formula	space group	system	theory	remark	theoretical smallest direct gap [eV]	observed
clausthalite (lead selenide)	-	+0.8% biaxial strain in the (110) plane	PBEsol	doubtful: the gap is so narrow that the bands may be crossed or inverted	0.204	unstrained PbSe (rocksalt, Fm-3m): smallest direct gap 0.29 eV (300 K)
ZnCdSeTe	No. 160	-1.6% biaxial strain in the (0001) plane	mBJ	-	1.817	-
Sc₂O₂Se	No. 139	at 3 GPa	HSEsol	-	3.158	-
TiSiC₂	No. 186	-1% biaxial strain in the (0001) plane	PBE	-	0.900	-
α-silicon nitride	-	-	HSE06	-	6.162	optical gap 5.6 eV (powder, diffuse reflectance edge)
TiHfBr₅Cl₃	No. 1	+1.5% biaxial strain in the (001) plane	PBE+D3(BJ)	-	1.765	-
SnZrSr₂O₆	No. 87	+0.75% biaxial strain in the (001) plane	PBE0@PBE	-	6.713	-
AlGa₂BAs₄	No. 6	at 3 GPa	HSE06@PBE	-	1.361	-
BC₂N	No. 25	-2.25% biaxial strain in the (100) plane, other dimensions held	PBEsol	-	1.815	-
HgAsNI₂	No. 38	at 3 GPa	rev-vdW-DF2	-	1.028	-
Ga₄Te₂SeS	-	nanosheet	LDA	-	0.926	-
NbTaLiNaO₆	No. 5	-	r²SCAN+rVV10	-	4.332	-
Mg₅S₄Se	No. 160	-	PBEsol	-	2.662	-
SnPb₂GeF₈	No. 99	-	HSE06@PBE	-	4.373	-
GeSiO4	Cmmm	at 1.5 GPa	PBE0@PBE	-	5.887	-
KLiTe	P4/nmm	-	rev-vdW-DF2	-	2.240	-
LaLuO₃ (lanthanum lutetium oxide)	No. 156	+2% uniaxial strain along [0001]	PBEsol	-	4.352	LaLuO3 (Pnma): optical gap 5.6 eV (at an unstated temperature, on a single crystal)
Si₃P₄	No. 176	at 3 GPa	HSE06+D3(BJ)	-	0.599	-
Ge₃Si₃N₈	No. 146	-	PBE+D3	-	3.190	-
AlCsSeTe	No. 69	-	PBE	-	2.248	-
TiHfPb₂O₆	No. 107	-	PBE	-	2.692	-
GeSi₃C₄	No. 156	+1.5% biaxial strain in the (0001) plane	HSE06@PBE	-	4.291	-
MgSiSe₃	No. 8	at 1.5 GPa	rVV10	-	0.878	-
ZrHfSe₄	No. 11	-3% uniaxial strain along [100]	HSE06@PBE	-	1.615	-
GaAgK₂Cl₆	No. 225	-1% biaxial strain in the (111) plane	LDA	-	0.379	-
cesium bismuth bromide perovskite	-	+3% uniaxial strain along [1-100]	HSE06@PBE	-	3.112	unstrained Cs3Bi2Br9 (P-3m1): band gap 2.5 eV
Ge₂CO₂	No. 119	-	r²SCAN+D3(BJ)	-	1.854	-
Cd₆SeSTe₄	No. 143	-	HSE06@PBE	-	1.090	-
W2Mo2S3Te5	Pm	-0.75% uniaxial strain along [100]	HSE06@PBE	-	1.373	-
cubic pyrochlore Nb₂Pb₂O₇	-	-0.8% biaxial strain in the (001) plane	r2SCAN	-	1.228	-
SnTiSr₂O₆	No. 123	at 2.5 GPa	PBEsol	-	3.086	-
CuAu-ordered Ga2PAs	P-4m2	+0.5% biaxial strain in the (001) plane	RPBE	-	0.896	GaP0.5As0.5 (alloy, F-43m): smallest direct gap 2.04 eV (polycrystal, 1e+17 carriers per cm³, 300 K, electroreflectance)